When Hf2NbC2N in I4mm is calculated with HSE06 hybrid DFT, the average DOS within approximately ±0.2 eV of the Fermi level is 0.235 states/eV per atom. We ran MACE-MPA-0 (machine-learned potential) on ScAuGe in P63mc (-0.5% uniaxial strain along [11-20]) and found that its atomic volume is 18.8 Å^3/atom. When unstrained ScAuGe (P63mc) is measured, the volume is 18.34 Å³/atom (diffraction). We ran SCAN+rVV10 on Cu2GaSi in P4/mmm (on the lattice of Ni2GaSi) and found that its average DOS within approximately ±0.2 eV of the Fermi level is 0.363 states/eV per atom. We ran GGA-PBEsol on Rh4S3OCl4 in P3m1 and found that its conduction-band effective mass is 1.19 mₑ.